First-principles data

## BiNbS2Se2 (Pm, No. 6)
PBE+D3(BJ) results
average volume per atom: 24 Å³/atom

## Ni3PtSi4 (Pm, No. 6), Ag_Ni (site 2 of 3), sublattice concentration 1/12
SevenNet-l3i5 (machine-learned potential) results
substitution energy: 2.4 eV

## HfNb3Al2C2 (P3m1, No. 156)
BLYP results
electronic density of states near the Fermi level (within about 0.4 eV): 0.369 states/eV per atom

## Ti4CN3 (Cmmm, No. 65), V_N⁰ (site 1 of 2), vs. pure elements, 32 atoms/cell
PET-OMAD-S (machine-learned potential) results
energy of formation: 2.9 eV

## (100)-oriented TaWGe4 surface (Cmmm, No. 65), 9.4 Å thick
MACE-MPA-0 (machine-learned potential) results
γ_surf: 1.3 J/m2

## brookite TiO2 (Pbca)
PBE results
formation energy per atom: -3.1 eV/atom
expt.: formation enthalpy = -941.8 kJ/mol (brookite, 298 K)

## SnSiO4 (I-4), (100) surface, 10.5 Å film
PBEsol results
γ_surf: 0.6 J/m2

## MgBrI, Te_I in a sheet, sublattice concentration 1/12
HSE06 results
ionization potential: 6.2 eV

## (100)-oriented CGeSi4 surface (Imm2, No. 44), 3.6 Å thick
PET-OMAD-S (machine-learned potential) results
γ_surf: 1.0 J/m2

## Ga2AlAs3 (Cm), neutral As vacancy (next to 1 Al and 3 Ga), 30-atom cell
LDA results
remark: doubtful
net spin magnetic moment per cell: 0.000 μB
maximum site-projected spin moment: 0.000 μB

## NbMoAs2 (Imm2), (100) surface, 5.0 Å film
LDA results
γ_surf: 1.9 J/m2

## (11-20)-oriented SnGe5 surface (P3m1, No. 156), 6.3 Å layer with hydrogen surface passivation
PBE+D3 results
electron affinity: 3.8 eV

## Sr2Ag2AsPb (P-6m2, No. 187)
MACE-MPA-0 (machine-learned potential) results
formation energy per atom: -0.5 eV/atom

## (001)-oriented Ru2GeSi surface (P2_1, No. 4), 14.5 Å thick
PET-MAD-S 1.6 (machine-learned potential) results
γ_surf: 2.4 J/m2

## SiC4 (R3m, No. 160), V_C⁰ (site 4 of 8), 40-site supercell, μ_Si at the Si-rich limit
PBE results
remark: doubtful
energy of formation: 5.2 eV

## zinc-blende TiC (F-43m, No. 216)
PBEsol results
lattice constant a: 4.684 Å

## YSc2AlN4 (Cm, No. 8)
HSE06 results
calculated band gap: 1.4 eV

## GeSb2Se4 (R3m, No. 160)
LDA results
remark: doubtful: the gap is so narrow that the bands may be inverted
me*: 0.14 mₑ

## (010)-oriented TiIrSi2 surface (Pmc2_1, No. 26), 4.6 Å thick
optB88-vdW results
remark: doubtful: it includes the strain energy of another functional's geometry
γ_surf: 1.5 J/m2

## MgCdTe2 (P-4m2, No. 115), Bi_Te, sublattice concentration 1/16
SevenNet-0 (machine-learned potential) results
substitution energy: 1.3 eV

## Cu2Sb (P4/nmm, No. 129), Sn_Sb, doped with 12.5% tin
r²SCAN results
lattice constant a: 3.992 Å
c-axis lattice parameter: 6.067 Å
average distance from the impurity site to the 9 nearest atoms: 2.755 Å
per-atom volume change ΔV/V0: -0.316 %

## HfTiSi3Ge (Cm, No. 8), V_Ti⁰ (site 2 of 2), vs. pure elements, 24 atoms/cell
r²SCAN results
energy of formation: 3.0 eV

## (11-20)-oriented Mg4S2SeTe surface (P3m1, No. 156), 6.3 Å thick
PBEsol results
electron affinity: 3.2 eV

## Hf2Mo2C3 (R3m), neutral Hf vacancy (3-fold site), 28-atom cell, from the pure elements
r²SCAN results
energy of formation: 4.0 eV

## In3GaSe4 (Pm, No. 6)
MACE-MPA-0+D3(BJ) (machine-learned potential) results
modulus of rigidity (Hill average): 15.86 GPa
modulus of elasticity (Hill average): 40.14 GPa
Poisson's ratio νH in the Hill approximation: 0.266

## K2AgBi (Cmcm, No. 63)
vdW-DF-cx results
formation energy per atom: -0.3 eV/atom

## (110)-oriented zinc-blende BP surface (F-43m, No. 216), 6.4 Å thick
PBE results
average nearest-neighbor distance: 1.916 Å
film thickness measured between the outermost atomic centers: 5.100 Å
minimum nearest-neighbour distance: 1.893 Å

## Sc2GaN3 (I4/mmm, No. 139)
MACE-MPA-0 (machine-learned potential) results
average volume per atom: 11 Å³/atom

## h-MgO
PBE+D4 results
average volume per atom: 11 Å³/atom
expt.: MgO (Fm-3m): volume = 9.33 Å³/atom (298 K, diffraction)

## Mg4ZnO5 (C2/m), Cl substituting for O (next to 4 Mg and 2 Zn), 1 in 15
PBE results
calculated largest energy gap near the Fermi level: 2.921 eV
calculated energy gap between occupied and unoccupied states: 0.000 eV

## normal spinel CoGa2O4, Li_i⁰, vs. pure elements, 28 atoms/cell
PBE results
energy of formation: 0.1 eV

## GeSiO4 (P2_1, No. 4)
PBEsol results
formation energy per atom: -2.2 eV/atom